Compound & Symmetry & Case & Functional & Remark & Result & experiment \\
\hline
MgZn4S3Se2 & No. 119 & with the lattice vectors of CdZn4S3Se2 & DFT-HSE06 & - & calculated bandgap energy 3.12 eV & - \\
TiCrAs2 & No. 26 & - & PET-OMat-S (machine-learned potential) & - & shear modulus (VRH average) 59.03 GPa; isotropic Young's modulus in the Voigt–Reuss–Hill (VRH) scheme 139.5 GPa; νH 0.182; vL (polycrystal) 4.975 km s⁻¹; shear sound speed (polycrystalline) 3.102 km s⁻¹; ΘD (elastic) 396.6 K & - \\
Mn6N & No. 162 & - & DFT-PBEsol & - & calculated bandgap energy 0.00 eV & - \\
rock-salt scandium monoselenide & - & (111) plane strained biaxially by -4.5% & WC & - & near-Fermi-level density of states (DOS, window half-width ≈ 0.2 eV) 0.540 states/eV per atom; avg. Fermi velocity vF 6.598 10⁵ m/s; energy difference ΔE with respect to the unstrained lattice 27.29 meV atom⁻¹; half-trace of the in-plane stress tensor (compression negative) -5.089 GPa & - \\
Hg5S3SeTe & R3m & on the lattice of Pb5S3SeTe & DFT-PBEsol & doubtful & near-Fermi-level density of states (DOS, window half-width ≈ 0.2 eV) 0.136 states/eV per atom & - \\
SrOsF6 & No. 166 & - & DFT-PBEsol & doubtful: the cell is unstable against strain in DFT & elastic tensor component C11 68.62 GPa; elastic tensor component C12 62.38 GPa; elastic tensor component C13 44.83 GPa; elastic tensor component C33 123.5 GPa; elastic tensor component C44 -13.07 GPa & - \\
RuIrNi2Al4 & No. 25 & (001) plane strained biaxially by +2.25% & DFT-r2SCAN & - & volume per atom 13.0 Å³/atom & - \\
silicon dioxide & No. 230 & (111) plane strained biaxially by +1.5% & DFT-r2SCAN & - & volume per atom 17.4 Å³/atom & unstrained SiO2 (P3221): volume = 12.56 Å³/atom (diffraction) \\
Hf4FeZn & No. 123 & - & DFT-PBEsol & - & calculated bandgap energy 0.00 eV & - \\
C38H22 & P21/c & at 2 GPa & HSE06+D3 & - & unit-cell parameter a 11.16 Å; unit cell dimension b 5.711 Å; cell length c 17.68 Å; ρ_calc 1.432 g/cc; average nearest-neighbor distance 1.154 Å; minimum first-shell coordination distance d_min of C 1.078 Å & C38H22 (P21/c): a = 11.787, b = 5.957, c = 18.334 Å (single crystal, 173 K, single-crystal X-ray diffraction, on the paper's own axes) \\
MgSc3O & No. 65 & - & BEEF-vdW & - & formation energy from the elements -1.23 eV/atom & - \\
GaSc2InN4 & No. 10 & - & DFT-PBEsol & - & volume per atom 11.1 Å³/atom & - \\
In2ZrCl6 & No. 162 & pressurized to 6 GPa & DFT-HSE06 & - & calculated bandgap energy 1.70 eV & - \\
Ru5Ni3 & No. 229 & - & AM05 & - & near-Fermi-level density of states (DOS, window half-width ≈ 0.2 eV) 1.380 states/eV per atom; near-EF spin polarization 12.07 %; largest local spin magnetic moment μ_spin 0.280 Bohr magnetons & - \\
CrBiTe2 & No. 166 & - & DFT-HSE06 & - & near-Fermi-level density of states (DOS, window half-width ≈ 0.4 eV) 0.229 states/eV per atom; largest local spin magnetic moment μ_spin 3.210 Bohr magnetons & - \\
Ni3In2Sn3 & No. 166 & - & MACE-MPA-0 (machine-learned potential) & - & elastic tensor component C44 32.96 GPa; νH 0.387; vL (polycrystal) 3.428 km s⁻¹; shear sound speed (polycrystalline) 1.472 km s⁻¹; ΘD (elastic) 183.0 K & - \\
Mn2IrO4 & No. 10 & - & PBEsol+SOC & - & largest local spin magnetic moment μ_spin 4.348 Bohr magnetons; highest atom-resolved orbital moment mL in absolute value 0.081 Bohr magnetons & - \\
Zr3TiSe4 & No. 43 & (100) plane strained biaxially by -2.4% & PET-OMAD-S (machine-learned potential) & - & energy difference ΔE with respect to the unstrained lattice 15.45 meV atom⁻¹; half-trace of the in-plane stress tensor (compression negative) -5.515 GPa & - \\
NiTi & No. 157 & - & PBEsol+DMFT & - & calculated bandgap energy 0.00 eV & NiTi (phase not stated): band gap = 0 eV (metallic, no gap) \\
K2NiCl4 & I4/mmm & - & DFT-HSE06 & doubtful: it includes the strain energy of another functional's geometry & formation energy from the elements -1.71 eV/atom & - \\
BaIrGa6 & No. 123 & - & SG4 & - & volume per atom 19.6 Å³/atom & - \\
Zr4Fe2IrRh & P4/mmm & - & PET-OMat-S (machine-learned potential) & - & elastic tensor component C44 43.22 GPa; νH 0.363; vL (polycrystal) 4.867 km s⁻¹; shear sound speed (polycrystalline) 2.259 km s⁻¹; ΘD (elastic) 293.3 K & - \\
In3AlP2As2 & No. 8 & - & rSCAN & - & calculated bandgap energy 1.06 eV & - \\
MnFeGe & No. 194 & pressurized to 6 GPa & OFR2 & - & net magnetization 0.91 μ_B/atom & - \\